DFT results

At the SevenNet-0 (machine-learned potential) level, D019 Fe3Ge in P63/mmc (-1.2% biaxial strain in the (0001) plane) shows a volume of 11.8 Å³ per atom. When unstrained Fe3Ge (P63/mmc) is measured, the volume is 12.21 Å³/atom (diffraction).
According to PBEsol, stannite Cu₂ZnGeS₄ has a threshold energy for strong absorption (10 per micrometer) of 1.453 eV, a R(589 nm) of 26.68 %, a real part of the complex refractive index at 589 nm of 2.945, an imaginary refractive index (589 nm) of 0.710, a real part of the complex refractive index at 193 nm of 2.379 and an imaginary refractive index (193 nm) of 1.980. Experiment gives Cu2ZnGeS4 (I-4) a refractive index of 2.65 (at 886 nm, variable-angle spectroscopic ellipsometry).
According to B3LYP, InAl₅As₃P₃ in No. 156 ([112̄0] axis strained uniaxially by -0.75%) has a calculated smallest valence-to-conduction band gap at the same k-point of 2.415 eV.
According to LDA, Ti2O3 in Ia-3 has a net spin moment of 0.23 μ_B/atom.
According to HSE06+D3, AsN₉ in No. 148 has a calculated energy gap of 4.51 eV.
According to SCAN, Ta₂TiGe₃C₆ in No. 156 has a DOS near EF (about ±0.4 eV) of 0.283 states/eV per atom.
According to GFN1-xTB (tight binding), ordered Ga₀.₅Al₀.₅P in No. 12 has a Debye temperature ΘD from the average sound velocity of 370.1 K.
At the HSE06 level, stannite Cu2HgSnSe4 in I-42m (+2.4% biaxial strain in the (001) plane) shows a calculated energy gap of 0.20 eV. Measurements on unstrained Cu2HgSnSe4 (stannite, I-42m) find a band gap of 0.17 eV (300 K, direct).
According to PBEsol, ordered NbSe₀.₅S₀.₅ in No. 8 has a heat of formation of -0.86 eV atom⁻¹.
At the PBEsol level, BaV₄O₆ in No. 123 shows a bulk modulus K of 215 GPa.
According to r2SCAN, HfTaCN in No. 156 (same cell size and shape as HfMoCN) has a DOS near EF (about ±0.2 eV) of 0.401 states/eV per atom.
At the LDA level, Hf₃SSe₂Te₃ in No. 156 (under biaxial strain of -0.8% in the (0001) plane) shows a DOS near EF (about ±0.2 eV) of 0.242 states/eV per atom.
According to PBEsol+DMFT, Ti₃MoAl₂ in No. 123 has a largest screened d-shell local moment in the paramagnetic phase of 0.233 μB, a largest instantaneous d-electron local moment of 1.723 μB and a QP mass enhancement of 1.181.
According to PBEsol+SOC, TaRhCoPt in No. 47 has a calculated energy gap of 0.00 eV.
At the vdW-DF3-opt1 level, Hf2O3 in C2/m shows a DOS near EF (about ±0.2 eV) of 0.345 states/eV per atom.
According to LDA, Y₂CuAl in No. 123 has a DOS near EF (about ±0.2 eV) of 0.695 states/eV per atom and a mean carrier speed at the Fermi energy of 3.241 10⁵ m/s.
At the revPBE0 level, C₇H₁₀O₅ in No. 1 shows a calculated smallest valence-to-conduction band gap at the same k-point of 7.523 eV.
According to r2SCAN, zincblende BeS in No. 216 (under biaxial strain of +1.5% in the (111) plane) has a volume of 14.8 Å³ per atom.
According to PET-OMat-S+D3(BJ) (machine-learned potential), Cu₂HgSnSSe₃ in No. 8 has a Hill-averaged shear modulus GH of 18.70 GPa, a Hill Young's modulus EH of 50.96 GPa, a ν (Hill average) of 0.363, a polycrystalline P-wave velocity of 3.709 km s⁻¹, an aggregate shear-wave velocity VS of 1.720 km s⁻¹ and a Debye temperature ΘD from the average sound velocity of 201.4 K.
According to PET-OMat-S (machine-learned potential), Ca₂CuAgMnO₂S₂ in No. 119 has a volume of 16.0 Å³ per atom.
At the LDA level, SrPbH₆ in No. 148 (remark: doubtful) shows a DOS near EF (about ±0.2 eV) of 0.089 states/eV per atom, a stiffness matrix element C11 of 79.73 GPa, a stiffness matrix element C12 of 23.23 GPa, a stiffness matrix element C13 of 9.62 GPa, a stiffness matrix element C33 of 139.7 GPa and a stiffness matrix element C44 of -6.61 GPa.
At the PBEsol level, RbCuF₆ in No. 148 shows a stiffness matrix element C33 of 40.92 GPa, a stiffness matrix element C44 of 2.46 GPa, a ν (Hill average) of 0.399, a polycrystalline P-wave velocity of 2.418 km s⁻¹, an aggregate shear-wave velocity VS of 0.990 km s⁻¹ and a Debye temperature ΘD from the average sound velocity of 136.2 K.
According to r2SCAN, CaLi in No. 221 has a DOS near EF (about ±0.2 eV) of 0.871 states/eV per atom, a mean carrier speed at the Fermi energy of 5.886 10⁵ m/s, a Hill-averaged shear modulus GH of 9.16 GPa, a Hill Young's modulus EH of 23.18 GPa, a stiffness matrix element C11 of 25.49 GPa and a stiffness matrix element C12 of 11.97 GPa.
At the MVS level, CsHgTlCl₆ in No. 149 shows an effective mass of electrons of 1.13 m_0.
According to PBEsol, Ag2VCl5Br in I4mm has a DOS near EF (about ±0.2 eV) of 0.574 states/eV per atom, a spin polarization near the Fermi level of 84.22 % and a highest spin magnetic moment among all atomic sites of 1.318 μB.
At the PBEsol level, BeAg₂SnS₄ in No. 121 shows a volume of 20.5 Å³ per atom.
According to MACE-MPA-0 (machine-learned potential), Pb3Nb2ZrO9 in P-3m1 has a bulk modulus K of 151 GPa.
At the PET-OMat-S (machine-learned potential) level, In6Al2Sb3As5 in R3m (remark: without LO-TO splitting) shows a top zone-centre optical mode of 343 1/cm.
According to PBEsol, MnIrCoPb in No. 216 has a bulk modulus K of 185 GPa.
At the r2SCAN level, ordered In₀.₅Al₀.₅P₀.₂₅Sb₀.₇₅ in No. 115 shows a volume of 29.9 Å³ per atom.
At the PBEsol level, CaAgSn₂ in No. 129 (same cell size and shape as CaAgBi₂) shows a DOS near EF (about ±0.2 eV) of 0.524 states/eV per atom.
According to GAM, HgMg3S4 in R3m (remark: without LO-TO splitting) has a top zone-centre optical mode of 376 1/cm.